cotunnite-type stannous chloride / rev-vdW-DF2 / ρ_calc 3.91 g/cc; vs measured: density = 3.95 g/cm³ (given as specific gravity)
rhombohedral thorium(IV) nitride (R-3m, No. 166) / hybrid DFT (HSE06) / calculated min. direct gap 2.84 eV / ρ_calc 10.63 g/cc; vs measured: density = 10.54 g/cm³ (Al4C3 type, 298 K, X-ray density, X-ray powder diffraction)
orthorhombic MoCaO3 (Pnma, No. 62), wavelength: 633, thickness: 10 / PBEsol, for the best-conducting or the mean polarisation / first plasmon energy Ep (best-conducting or mean polarisation) 2.26 eV
monoclinic YDyO2Te (P21/c, No. 14), temperature: 300 / DFT (r2SCAN) / lattice contribution to the thermal conductivity at 300 K, maximized over direction (Boltzmann equation, r2SCAN functional) 6.79 W/m·K / lattice contribution to the thermal conductivity at 300 K (directional average, single isotope per element, r2SCAN + BTE) 4.53 W/m·K / fractional four-phonon contribution to the inverse lifetime of heat-carrying phonons at 300 K from Boltzmann transport theory at the r2SCAN level 8 % / phonon mean free path at 50% cumulative lattice thermal conductivity at 300 K (BTE, r2SCAN) 9.0 nm
cubic perovskite SrLiF3 / DFT (r2SCAN) / high-frequency dielectric constant 2.33 / frequency of the lowest-lying optical mode 119 cm^-1 / ω_max(Γ) with LO–TO splitting 587 cm^-1
CsB3H8 (Cmc21) / DFT (r2SCAN) / volume per atom 12 Å3/atom; vs measured: CsB3H8 (Ama2): volume = 11.91 Å³/atom (diffraction)
cubic AgRb2AsCl6 (Fm-3m, No. 225) / r2SCAN+rVV10, averaged at 300 K / average effective mass of holes 0.39 m_e
LiLaS2 (P3m1) / r2SCAN+rVV10 / lowest zone-centre optical mode frequency 138 cm^-1 / ω_max(Γ) with LO–TO splitting 467 cm^-1 / ω_min of the polar optical modes 138 cm^-1 / static birefringence 1.31
tetragonal Ga2KGe2 (I4/mmm, No. 139) / r2SCAN+rVV10 / ρ_calc 4.94 g/cc / E_coh 3.17 eV atom⁻¹ / DOS(EF) 0.19 per eV per atom
zincblende zinc selenide / DFT (r2SCAN) / mean linear thermal expansion coefficient at 300 K within the full quasi-harmonic approximation (r2SCAN) 8.2 10⁻⁶/K / degree of cancellation of the positive CTE contribution by negative thermal expansion (NTE) modes at T = 300 K, calculated with r2SCAN 14 %; vs measured: linear thermal expansion coefficient = 7.1 10⁻⁶/K (300 K)
cubic CuPdLiGe (F-43m, No. 216) / anisotropic Eliashberg theory in r2SCAN / Tc within anisotropic Migdal-Eliashberg theory at the r2SCAN level 3.1 K
hexagonal Pt3YH3 (P63/mmc, No. 194) / DFT (r2SCAN) / ρ_calc 13.96 g/cc / signed distance to the hull of all other phases (positive above) -6 meV per atom / E_coh 4.64 eV atom⁻¹ / DOS(EF) 0.381 per eV per atom
monoclinic TbSiBO5 (P21/c, No. 14) / DFT (r2SCAN) / formation energy from the elements -3.3 eV atom⁻¹
tetragonal Sn2HgMgNa2 (P4/mmm, No. 123) / r2SCAN+rVV10 / calculated energy band gap 0.0 eV
hexagonal Pb2BaCl6 (P-62m, No. 189) / hybrid DFT (HSE06) / calculated min. direct gap 4.35 eV
tetragonal WLi4O5 (I4/m, No. 87) / hybrid DFT (HSE06) / total magnetic moment per atom 0.0 μ_B/atom
monoclinic IrReSi2 (P21, No. 4) / a learned potential, Reuss's bound at 300 K, on a structure that the potential relaxed and DFT didn't / Reuss bulk modulus at 300 K from a machine-learning interatomic potential 212.3 GPa
Sc4OsCl4 (C2/c) / DFT (r2SCAN) / volume per atom 22 Å3/atom
orthorhombic WSc2O6 (P212121, No. 19) / DFT-PBEsol / volume per atom 11 Å3/atom
MgRhB4 (Cmmm) / PBEsol, at 300 K with vibrations / V(300 K) from PBEsol including phonons 9.42 Å3/atom
cubic CdMgO2 (Fd-3m, No. 227) / hybrid DFT (HSE06) / calculated min. direct gap 2.93 eV
trigonal SnAlAsO6 (P312, No. 149) / DFT (r2SCAN) / formation energy from the elements -2.1 eV atom⁻¹
hexagonal lithium orthoborate (P63/m, No. 176) / r2SCAN+rVV10 / volume per atom 10 Å3/atom; vs measured: Li3BO3 (P21/c): volume = 8.74 Å³/atom (diffraction)
rhombohedral VRbCl3F3 (R3m, No. 160) / r2SCAN+rVV10 / total magnetic moment per atom 0.0 μ_B/atom